Calculated properties

When rock-salt SnSe (space group Fm-3m) (-1.5% uniaxial strain along [111]) is calculated with r²SCAN, the energy relative to the unstrained cell is 0.990 meV/atom and the uniaxial stress, positive in tension is -0.766 GPa.

When lutetium hafnate (Lu₂Hf₂O₇) (space group #12) is calculated with r²SCAN+D3(BJ)-ATM, the static permittivity is 9.7.

Experiment gives unstrained Ba3In2O6 (tetragonal, I4/mmm) a band gap of 2.8 eV (powder). When Ba₃In₂O₆ (space group #139) ((110) in-plane biaxial strain of -1%) is calculated with M08-SO, the computed band gap is 4.37 eV.

We ran r²SCAN on SnTaSbO₆ (space group #5) and found that its energy of formation is -2.11 eV per atom.

We ran HSE06 on Ag3Te2 (space group P4mm) and found that its computed band gap is 0.00 eV.

We ran HSE06 on Zn₃SSe₂ (space group #71) and found that its density of states within about 0.2 eV of the Fermi level is 0.052 states/eV per atom.

We ran SCAN on Li2ScBiTe4 (space group P2/m) and found that its hole mass (harmonic mean over directions) is 0.239 m_e.

When BaRu2C2 (space group I4/mmm) is calculated with LAK, the density of states within about 0.2 eV of the Fermi level is 0.449 states/eV per atom.

When AuCuF₆ (space group #148) (strained +1.5% in shear between [0001] and [112̄0]) is calculated with HISS, the computed smallest direct gap is 1.180 eV, the energy relative to the unstrained cell is 0.024 meV/atom and the shear stress is 0.148 GPa.

We ran WC on RbMgRhH₆ (space group #216) and found that its computed band gap is 2.91 eV.

When SrZnSbH (space group #156) is calculated with LDA, the hole mass (harmonic mean over directions) is 0.439 m_e.

When Fe₃GaAl₂ (space group #123) is calculated with PET-OMat-S (machine-learned potential), the energy of formation is -0.23 eV per atom.

We ran PET-OMat-S (machine-learned potential) on BaPtZn2Sn (space group I4mm) (remark: without LO-TO splitting) and found that its top optical phonon is 157 cm⁻¹.

When NaBaCaAgBr6 (space group R3) is calculated with LDA, the volume is 29.8 Å³ per atom.

When Ga2S2Te (space group R3m) is calculated with rev-vdW-DF2, the volume is 21.5 Å³ per atom.

We ran PET-OMat-S (machine-learned potential) on AgNiP (space group #216) (remark: without LO-TO splitting) and found that its top optical phonon is 261 cm⁻¹.

When Ta₄W₃Al (space group #47) is calculated with MACE-MPA-0 (machine-learned potential) (remark: without LO-TO splitting), the top optical phonon is 290 cm⁻¹.

When KBrCl2 (space group R-3m) (+4.5% shear strain between [1-100] and [0001]) is calculated with r²SCAN (remark: without LO-TO splitting), the top optical phonon is 271 cm⁻¹.

We ran vdW-DF3-opt2 on Zr₈CuRuRh₂ (space group #139) and found that its energy of formation is -0.44 eV per atom.

When Ir2AuZn3 (space group Cmmm) is calculated with optB86b-vdW, the density of states within about 0.2 eV of the Fermi level is 0.193 states/eV per atom.

We ran vdW-DF2 on Ca₃Nb₂O₈ (space group #166) and found that its energy of formation is -3.31 eV per atom.

We ran r²SCAN on ZnBeSe₂ (space group #122) and found that its energy of formation is -0.88 eV per atom.

When Ge₄SnC₃ (space group #156) is calculated with PBEsol, the bulk modulus is 111 GPa.

We ran SCAN+rVV10 on NaLiBaSnO₄ (space group #82) and found that its hole mass (harmonic mean over directions) is 2.023 m_e.